{"compound": "Pd3Li2B", "space_group": "P4332", "lab value": "a = 6.7 Å (polycrystal, electron diffraction)", "method": "PBE+D3", "cell length a [Å]": 6.717}
{"compound": "CsCl-type RhHo", "method": "PBE0", "remark": "4f moments left out", "magnetic moment per atom [μB per atom]": 0.0}
{"compound": "paraelectric CsH2PO4", "lab value": "formation enthalpy -374 kcal/mol (298 K)", "method": "DFT-LDA", "ΔEf [eV atom⁻¹]": -2.1}
{"compound": "CuSr2O2Cl2", "space_group": "I4/mmm", "lab value": "ordered moment 0.34 μB (for Cu, at a low temperature, by neutron scattering)", "method": "r2SCAN+D4", "site-resolved spin magnetic moment of Cu [μ_B]": 0.50}
{"compound": "pyrochlore Ti2Yb2O7", "method": "SCAN", "ΔEf [eV atom⁻¹]": -3.5}
{"compound": "NbYbSr2O6", "space_group": "P21/c", "method": "r2SCAN+D3", "remark": "in its own antiferromagnetic order", "magnetic moment per atom [μB per atom]": 0.0}
{"compound": "CsCl-type TlI", "lab value": "TlI (Cmcm): formation enthalpy -31.1 kcal/mol (298 K)", "method": "DFT (PBE)", "ΔEf [eV atom⁻¹]": -0.6}
{"compound": "NaCl-type NaI", "lab value": "refractive index 1.774 (cubic, at 589 nm)", "method": "r2SCAN0", "remark": "of the electrons alone, at long wavelengths", "refractive index n": 1.75, "birefringence": 0.000}
{"compound": "Mo3Al2O12", "space_group": "P21/c", "method": "HSE06+D3", "remark": "D3 may have made this false", "cell length a [Å]": 15.263, "length of lattice vector b [Å]": 8.912, "lattice constant c [Å]": 15.210, "lattice parameter β [degrees]": 109.36}
{"compound": "CuSe3Br", "space_group": "Pmna", "method": "B3LYP", "ΔEf [eV atom⁻¹]": -0.2}
{"compound": "sillenite-type Bi12SiO20", "method": "r2SCANh", "ΔEf [eV atom⁻¹]": -1.4}
{"compound": "cubic CaF2", "lab value": "zone-centre LO phonon 473 cm⁻¹ (fluorite)", "method": "RPBE", "NAC-corrected ω_max at Γ [cm^-1]": 430, "wavenumber of the LO mode at the zone centre [cm^-1]": 430}
{"compound": "karrooite (Ti2MgO5)", "space_group": "Cmcm", "method": "r2SCAN meta-GGA", "atomisation energy per atom [eV atom⁻¹]": 6.44}
{"compound": "CuMnO2", "space_group": "C2/m", "lab value": "ordered moment 3.03 μB (for Mn, roughly, at 4 K, by neutron diffraction, on a powder)", "method": "SCAN", "site-resolved spin magnetic moment of Mn [μ_B]": 3.22}
{"compound": "CaWO4", "space_group": "I41/a", "lab value": "shear modulus 37.41 GPa (tetragonal, 293 K, Hill average of single-crystal elastic constants), Young's modulus 96 GPa, Poisson's ratio 0.31 (tetragonal, 293 K, Hill average of single-crystal elastic constants), C11 143 GPa (single crystal, 293 K), C12 61 GPa (scheelite, single crystal, 298 K), C13 50.4 GPa (single crystal, 293 K)", "method": "revPBE", "rigidity modulus μ of the isotropic aggregate [GPa]": 28.5, "polycrystalline elastic modulus E [GPa]": 74.3, "isotropic Poisson's ratio": 0.303, "C11 [GPa]": 114, "C12 [GPa]": 39.8, "C13 [GPa]": 40.6}
{"compound": "Ba4Au3Ge20", "space_group": "Pm-3n", "method": "DFT-LDA", "ΔEf [eV atom⁻¹]": -0.4}